Task: estimate the PET-OMat-S (machine-learned potential) result for ordered AuAl0.5Ga0.5O2 [R-3m].
Answer: elastic stiffness c44 34.22 GPa, Poisson's ratio (Voigt–Reuss–Hill average) 0.319, longitudinal sound velocity vl (polycrystalline) 5.002 km/s, shear sound speed (polycrystalline) 2.579 km/s and θD^el 375.6 K

Q: What does PET-OMat-S (machine-learned potential) give for Ta2WGe2 [P4/mbm]?
A: The elastic stiffness c44 is 103.1 GPa, the Poisson's ratio (Voigt–Reuss–Hill average) is 0.320, the longitudinal sound velocity vl (polycrystalline) is 4.609 km/s, the shear sound speed (polycrystalline) is 2.374 km/s and the θD^el is 311.5 K.

Q: What does MACE-MPA-0 (machine-learned potential) give for Mn3FeCo2 [P4/mmm]?
A: The elastic stiffness c44 is 138.3 GPa, the Poisson's ratio (Voigt–Reuss–Hill average) is 0.243, the longitudinal sound velocity vl (polycrystalline) is 5.873 km/s, the shear sound speed (polycrystalline) is 3.423 km/s and the θD^el is 496.9 K.

Task: estimate the PET-OMat-S (machine-learned potential) result for BeMnO2 [I-42d] (same cell size and shape as BeCdO2).
Answer: elastic stiffness c44 78.97 GPa, Poisson's ratio (Voigt–Reuss–Hill average) 0.270, longitudinal sound velocity vl (polycrystalline) 6.753 km/s, shear sound speed (polycrystalline) 3.790 km/s and θD^el 568.3 K

Q: What does HSE06 give for L12 TiAl3?
A: The elastic stiffness c44 is 80.97 GPa, the Poisson's ratio (Voigt–Reuss–Hill average) is 0.227, the longitudinal sound velocity vl (polycrystalline) is 7.933 km/s, the shear sound speed (polycrystalline) is 4.717 km/s and the θD^el is 623.8 K.
As measured, TiAl3 (I4/mmm) has a Poisson's ratio of 0.18. As measured, TiAl3 (I4/mmm) has a Debye temperature of 681 K (single crystal, 295 K, from elastic constants, ultrasonic velocities).

Q: What does PET-OMAD-S (machine-learned potential) give for TlZnSbBr6 [P312] (same cell size and shape as TlCdSbBr6)?
A: The elastic stiffness c44 is 5.33 GPa, the Poisson's ratio (Voigt–Reuss–Hill average) is 0.324, the longitudinal sound velocity vl (polycrystalline) is 2.111 km/s, the shear sound speed (polycrystalline) is 1.078 km/s and the θD^el is 110.2 K.

Q: What does MACE-MPA-0 (machine-learned potential) give for Ga7NP6 [R3m]?
A: The elastic stiffness c44 is 36.37 GPa, the Poisson's ratio (Voigt–Reuss–Hill average) is 0.295, the hardness (Vickers, empirical estimate) is 5.710 GPa, the longitudinal sound velocity vl (polycrystalline) is 5.583 km/s, the shear sound speed (polycrystalline) is 3.010 km/s and the θD^el is 371.4 K.

Q: What does GFN1-xTB (tight binding) give for zeta-Ti4N3?
A: The elastic stiffness c44 is 90.92 GPa, the Poisson's ratio (Voigt–Reuss–Hill average) is 0.309, the longitudinal sound velocity vl (polycrystalline) is 8.057 km/s, the shear sound speed (polycrystalline) is 4.239 km/s and the θD^el is 646.7 K.

Task: estimate the PET-OMAD-S (machine-learned potential) result for Na2InBS4 [I-4].
Answer: elastic stiffness c44 22.89 GPa, Poisson's ratio (Voigt–Reuss–Hill average) 0.356, longitudinal sound velocity vl (polycrystalline) 4.393 km/s, shear sound speed (polycrystalline) 2.077 km/s and θD^el 251.4 K

Q: What does PET-OMat-S (machine-learned potential) give for LaNiRuSn2 [P4/nmm]?
A: The elastic stiffness c44 is 25.07 GPa, the Poisson's ratio (Voigt–Reuss–Hill average) is 0.355, the longitudinal sound velocity vl (polycrystalline) is 4.092 km/s, the shear sound speed (polycrystalline) is 1.941 km/s and the θD^el is 234.4 K.

Task: estimate the PET-MAD-S 1.6 (machine-learned potential) result for Sr2HFBr2 [P-4m2].
Answer: elastic stiffness c44 27.76 GPa, Poisson's ratio (Voigt–Reuss–Hill average) 0.265, longitudinal sound velocity vl (polycrystalline) 3.870 km/s, shear sound speed (polycrystalline) 2.188 km/s and θD^el 259.1 K

Task: estimate the MACE-MPA-0 (machine-learned potential) result for TaNi2Al5 [I4/mmm].
Answer: elastic stiffness c44 102.1 GPa, Poisson's ratio (Voigt–Reuss–Hill average) 0.267, longitudinal sound velocity vl (polycrystalline) 6.355 km/s, shear sound speed (polycrystalline) 3.583 km/s and θD^el 492.9 K

Task: estimate the PET-OMat-S (machine-learned potential) result for Ta2TiSi3C6 [P3m1].
Answer: elastic stiffness c44 43.33 GPa, Poisson's ratio (Voigt–Reuss–Hill average) 0.314, longitudinal sound velocity vl (polycrystalline) 6.747 km/s, shear sound speed (polycrystalline) 3.514 km/s and θD^el 508.5 K

Q: What does SevenNet-l3i5 (machine-learned potential) give for Na3SbF6 [R3]?
A: The elastic stiffness c44 is 15.07 GPa, the Poisson's ratio (Voigt–Reuss–Hill average) is 0.306, the longitudinal sound velocity vl (polycrystalline) is 3.902 km/s, the shear sound speed (polycrystalline) is 2.061 km/s and the θD^el is 275.9 K.

Task: estimate the MACE-MPA-0 (machine-learned potential) result for Sc5Ir4Pd [P4/mmm].
Answer: elastic stiffness c44 73.10 GPa, Poisson's ratio (Voigt–Reuss–Hill average) 0.326, longitudinal sound velocity vl (polycrystalline) 4.594 km/s, shear sound speed (polycrystalline) 2.334 km/s and θD^el 302.6 K

Task: estimate the PET-OMat-S (machine-learned potential) result for MgAg2SnSe4 [I-42m].
Answer: elastic stiffness c44 19.31 GPa, Poisson's ratio (Voigt–Reuss–Hill average) 0.359, longitudinal sound velocity vl (polycrystalline) 3.528 km/s, shear sound speed (polycrystalline) 1.653 km/s and θD^el 182.1 K

Task: estimate the PET-OMat-S (machine-learned potential) result for Nb5CoSi2 [P-4m2].
Answer: elastic stiffness c44 41.83 GPa, Poisson's ratio (Voigt–Reuss–Hill average) 0.326, longitudinal sound velocity vl (polycrystalline) 5.909 km/s, shear sound speed (polycrystalline) 3.003 km/s and θD^el 397.9 K

Task: estimate the MACE-MPA-0 (machine-learned potential) result for MgMn2GeO6 [R3] (remark: not the ground state).
Answer: elastic stiffness c44 62.34 GPa, Poisson's ratio (Voigt–Reuss–Hill average) 0.303, longitudinal sound velocity vl (polycrystalline) 7.345 km/s, shear sound speed (polycrystalline) 3.904 km/s and θD^el 593.2 K

Task: estimate the MACE-MPA-0 (machine-learned potential) result for Ti3Re8Al [P3m1].
Answer: elastic stiffness c44 59.27 GPa, Poisson's ratio (Voigt–Reuss–Hill average) 0.369, longitudinal sound velocity vl (polycrystalline) 5.251 km/s, shear sound speed (polycrystalline) 2.392 km/s and θD^el 316.5 K

Task: estimate the PET-MAD-S 1.6 (machine-learned potential) result for Be4CdTe5 [P3m1].
Answer: elastic stiffness c44 24.98 GPa, Poisson's ratio (Voigt–Reuss–Hill average) 0.252, longitudinal sound velocity vl (polycrystalline) 4.125 km/s, shear sound speed (polycrystalline) 2.377 km/s and θD^el 268.9 K

Task: estimate the r²SCAN result for TiCo4Cu [F-43m] (remark: doubtful).
Answer: elastic stiffness c44 80.68 GPa, maximum spin magnetic moment on a single atom 1.771 μ_B, Poisson's ratio (Voigt–Reuss–Hill average) 0.335, longitudinal sound velocity vl (polycrystalline) 5.743 km/s, shear sound speed (polycrystalline) 2.860 km/s and θD^el 417.4 K

Q: What does MACE-MPA-0+D3(BJ) (machine-learned potential) give for Li3NbSeTe3 [R3m]?
A: The elastic stiffness c44 is 10.35 GPa, the Poisson's ratio (Voigt–Reuss–Hill average) is 0.306, the longitudinal sound velocity vl (polycrystalline) is 2.519 km/s, the shear sound speed (polycrystalline) is 1.333 km/s and the θD^el is 140.2 K.

Q: What does PET-OMat-S (machine-learned potential) give for ZrRe2Pd9 [P4/mmm]?
A: The elastic stiffness c44 is 98.27 GPa, the Poisson's ratio (Voigt–Reuss–Hill average) is 0.322, the longitudinal sound velocity vl (polycrystalline) is 4.729 km/s, the shear sound speed (polycrystalline) is 2.426 km/s and the θD^el is 323.6 K.

Q: What does MACE-MPA-0 (machine-learned potential) give for AgCu2PS4 [I-42m]?
A: The elastic stiffness c44 is 25.96 GPa, the Poisson's ratio (Voigt–Reuss–Hill average) is 0.342, the longitudinal sound velocity vl (polycrystalline) is 4.516 km/s, the shear sound speed (polycrystalline) is 2.212 km/s and the θD^el is 277.9 K.

Q: What does MACE-MPA-0 (machine-learned potential) give for LaAu2Zn2 [I4/mmm]?
A: The elastic stiffness c44 is 25.07 GPa, the Poisson's ratio (Voigt–Reuss–Hill average) is 0.412, the longitudinal sound velocity vl (polycrystalline) is 3.039 km/s, the shear sound speed (polycrystalline) is 1.176 km/s and the θD^el is 143.4 K.

Task: estimate the SevenNet-l3i5 (machine-learned potential) result for Ba2TcSe4 [I4/mmm] (remark: doubtful: it relaxed to a cell whose proportions differ from the given one's by over 8%).
Answer: elastic stiffness c44 6.25 GPa, Poisson's ratio (Voigt–Reuss–Hill average) 0.358, longitudinal sound velocity vl (polycrystalline) 3.133 km/s, shear sound speed (polycrystalline) 1.474 km/s and θD^el 159.9 K

Task: estimate the SevenNet-l3i5 (machine-learned potential) result for Ti3Ag3Pd2 [R-3m].
Answer: elastic stiffness c44 28.93 GPa, Poisson's ratio (Voigt–Reuss–Hill average) 0.381, longitudinal sound velocity vl (polycrystalline) 4.651 km/s, shear sound speed (polycrystalline) 2.038 km/s and θD^el 267.3 K

Task: estimate the PET-MAD-S 1.6 (machine-learned potential) result for YPd2Al [P63/mmc].
Answer: elastic stiffness c44 40.27 GPa, Poisson's ratio (Voigt–Reuss–Hill average) 0.330, longitudinal sound velocity vl (polycrystalline) 4.643 km/s, shear sound speed (polycrystalline) 2.342 km/s and θD^el 294.3 K

Task: estimate the PET-OMat-S (machine-learned potential) result for HfW3C2N2 [R-3m].
Answer: elastic stiffness c44 183.2 GPa, Poisson's ratio (Voigt–Reuss–Hill average) 0.376, longitudinal sound velocity vl (polycrystalline) 5.341 km/s, shear sound speed (polycrystalline) 2.382 km/s and θD^el 361.4 K

Q: What does MACE-MPA-0 (machine-learned potential) give for Ba2Zr2N5 [P4/mmm]?
A: The elastic stiffness c44 is 39.97 GPa, the Poisson's ratio (Voigt–Reuss–Hill average) is 0.350, the longitudinal sound velocity vl (polycrystalline) is 5.101 km/s, the shear sound speed (polycrystalline) is 2.447 km/s and the θD^el is 312.1 K.

Task: estimate the PBEsol result for AgCo2AlTe4 [I-42m] (remark: not the ground state; doubtful: the cell is unstable against strain in DFT).
Answer: elastic stiffness c44 10.57 GPa and Poisson's ratio (Voigt–Reuss–Hill average) 0.436

Q: What does PET-OMat-S+D3(BJ) (machine-learned potential) give for NpF3 [P63/m]?
A: The elastic stiffness c44 is 29.35 GPa, the Poisson's ratio (Voigt–Reuss–Hill average) is 0.334, the longitudinal sound velocity vl (polycrystalline) is 3.085 km/s, the shear sound speed (polycrystalline) is 1.539 km/s and the θD^el is 204.8 K.